Computed values

α-lithia(111), slab thickness = 15.9 Å | WC (remark: doubtful: it includes the strain energy of another functional's geometry) | γ_surf: 0.59 J m⁻²
SnPtS₂Se₂ (Pm), two-dimensional structure, 2-layer slab | r²SCAN+rVV10 (remark: doubtful) | electron affinity: 4.61 eV
YSc₄AlN₆ (Cm) | LDA | calculated Eg: 0.15 eV
iridium dioxide (P4₂/mnm), neutral H interstitial defect, in-plane strain: +0.75% biaxial, plane: (001), cell size: 24 atoms, μ_O at the O-rich limit | PBEsol | formation energy E_f: 0.05 eV
In₆GaSb₇ (R3m) | PBE (remark: doubtful) | N(E) within ~0.4 eV of EF: 0.058 states/eV per atom
rock-salt ZrN (Fm-3m), (001) surface, 11.5 Å film | RPBE | E_vac − EF: 1.96 eV [measured: ZrN (Fm-3m): work function = 3.9 eV]
Mg₈ZnCdO₁₀ (C2/m) | HSE06@PBE | calculated Eg: 4.30 eV
LaIrGe3 (I4mm) | r2SCAN | a-axis lattice constant: 4.448 Å | lattice parameter c: 10.10 Å | theoretical density: 9.127 g/cm³ | mean nearest-neighbour distance: 2.595 Å | min. internuclear distance: 2.407 Å [measured: a = 4.434 Å (single crystal, 300 K, single-crystal X-ray diffraction)]
ZrSiC2 (P3m1), neutral C vacancy (next to 4 Zr), 32-atom cell | SCAN | highest spin magnetic moment among all atomic sites: 0.227 μ_B
Si₂GeC (P4̄m2) | PBE | bulk modulus K: 113 GPa
Al, (110) film, about 7 Å thick, with Ag for the outermost Al | PW91 | N(E) within ~0.2 eV of EF: 0.345 states/eV per atom
dhcp palladium(101̄0) (P6₃/mmc), slab thickness = 9.5 Å | PBE | N(E) within ~0.2 eV of EF: 2.144 states/eV per atom
strontium hydride bromide (P4/nmm), neutral H vacancy, supercell of 24 atoms | r2SCAN | mean outward NN displacement Δr around the defect: 0.033 Å | displacement d_max of the most displaced host atom: 0.034 Å
Zr₂Ti₃N₅(100) (C2/m), slab thickness = 9.0 Å | PBE | γ_surf: 2.56 J m⁻²
HfSn₂Se₆ (C2/m) | PBE (remark: doubtful: it includes the strain energy of another functional's geometry) | E_form: -0.62 eV per atom
GeC7 (P-43m) | PBE | E_form: 0.72 eV per atom